Simulation summary

formula; space group; case; theory; remark; result; measured
SnNi4Y2Si3; #38; -; hybrid DFT (HSE06); -; formation energy per atom -0.79 eV per atom; -
MoHfSi; #189; -; DFT (PBEsol); doubtful; ρ(300 K) 107.8 μΩ·cm; -
BiCdInBr4Cl2; #5; -; hybrid DFT (HSE06); -; "largest normal-mode wavenumber at the simulation cell's Brillouin-zone center 198.9 cm^-1; E_mix (ref. InCdBiCl6 and InCdBiBr6, both P312) 1.184 meV atom⁻¹"; -
BaAu3Si; I4mm; -; PET-MAD-S 1.6 (machine-learned potential); without LO-TO splitting; highest-frequency Γ mode without LO–TO splitting 307 cm^-1; -
Zn3CdS3Te; #8; ε_[100] = +1.5%, uniaxial; revPBE0; without LO-TO splitting; highest-frequency Γ mode without LO–TO splitting 294 cm^-1; -
AlGaNSb; #9; -; PET-OMat-S (machine-learned potential); -; formation energy per atom -0.26 eV per atom; -
Sn3Ge3Se2S2Te2; #8; -; DFT (PBEsol); doubtful: the cells may differ in a second way, such as a distortion that only some of them made, so their differences needn't come from the stated change; "lattice constant a 18.06 angstrom; β (conventional cell) 103.7 °"; -
CuAuSr2; #38; -; PET-MAD-S 1.6 (machine-learned potential); -; "GH 17.75 GPa; polycrystalline Young's modulus (Hill) 45.80 GPa; Poisson's ratio νH in the Hill approximation 0.290; isotropic aggregate VP 3.089 km s⁻¹; S-wave velocity of the polycrystalline material 1.680 km s⁻¹; θD from elastic constants 182.1 K"; -
InSb; -; -; hybrid DFT (HSE06); -; calculated minimum direct band gap 0.301 eV; band gap = 0.17 eV (ZnS type, 298 K)
LaAuGa6; P4/mmm; -; DFT (PBEsol); without LO-TO splitting; highest-frequency Γ mode without LO–TO splitting 256 cm^-1; -
MgCd4S3Te2; #160; -; SevenNet-0+D3(BJ) (machine-learned potential); -; "GH 11.10 GPa; polycrystalline Young's modulus (Hill) 30.91 GPa; second-order elastic constant C11 64.57 GPa; second-order elastic constant C12 38.36 GPa; second-order elastic constant C13 36.97 GPa; second-order elastic constant C33 77.76 GPa"; -
anorpiment (As2S3); P-1; -; r²SCAN+D3(BJ); -; atomic volume 24.7 Å3/atom; volume = 24.42 Å³/atom (diffraction)